Calculated properties

According to DFT-PBEsol, the (11-20) surface of rhombohedral LaGaO3 (space group R-3c) (8.3 Å film) has a calculated smallest direct gap of 2.808 eV. Experiment gives bulk LaGaO3 (orthorhombic perovskite, Pnma) a band gap of 4.4 eV.
At the HSEsol level, a (11-20) slab of AlO3Y (space group #167) (10.5 Å film) shows a calculated smallest direct gap of 5.660 eV.
According to r2SCANh, a (10-10) slab of F6K2Ti (space group #164) (19.8 Å film) has a calculated smallest direct gap of 6.566 eV.
According to HSE06@PBE, Ge2Mg6Si (space group #71) has a calculated smallest direct gap of 0.871 eV.
According to rev-vdW-DF2, a sheet of ordered Hf0.75Zr0.25Se2 (space group #10) (2 layers) has a calculated smallest direct gap of 0.453 eV.
According to HSE06@PBE, a (110) film of CdTe (about 14 Å thick, with S for the outermost Te) has a calculated smallest direct gap of 1.540 eV.
According to GLLB-SC, ordered Sn0.5Ge0.5Se (space group #11) has a calculated smallest direct gap of 1.345 eV.
At the rev-vdW-DF2 level, a (0001) slab of β-N4Si3 (7.3 Å film) shows a calculated smallest direct gap of 1.962 eV. When bulk N4Si3 (cubic spinel, Fd-3m) is measured, the band gap is 4.8 eV (powder, soft X-ray absorption and emission spectroscopy).
According to HSE06@PBE, 2H-AlP has a calculated smallest direct gap of 3.231 eV. In the lab, AlP (phase not stated) shows a smallest direct gap of 3.62 eV (77 K).
According to hybrid DFT (HSE06), ordered W0.5Mo0.5S1.5Se0.5 (space group #6) has a calculated smallest direct gap of 1.908 eV.
At the DFT-PBE level, the (11-20) surface of wurtzite InAs (space group P63mc) (6.4 Å film) shows a calculated smallest direct gap of 1.417 eV. In the lab, InAs (wurtzite, P63mc) shows a band gap of 0.44 eV (nanostructure, 300 K, polarized photocurrent spectroscopy).
According to PBE0@PBE, Cl3CsMg (space group #194) has a calculated smallest direct gap of 7.529 eV. Experiment gives Cl3CsMg (P63/mmc) a band gap of 8.5 eV.
According to DFT-PBEsol, CdZnTe2 (space group R3m) has a calculated smallest direct gap of 0.560 eV.
According to HSE06@PBE, a (10-11) slab of O6TeY2 (space group #148) (9.8 Å film) has a calculated smallest direct gap of 4.797 eV.
According to r2SCAN+D3(BJ), a sheet of rhombohedral Bi2Se3 (space group R-3m) (3 layers) has a calculated smallest direct gap of 0.756 eV. Experiment gives Bi2Se3 (tetradymite-type, 2 quintuple layers, R-3m) an optical gap of 0.8 eV (few layers, film, 2 layers, optical absorption).
According to HSEsol, ordered Sn0.25Si0.75 (space group #156) has a calculated smallest direct gap of 0.648 eV.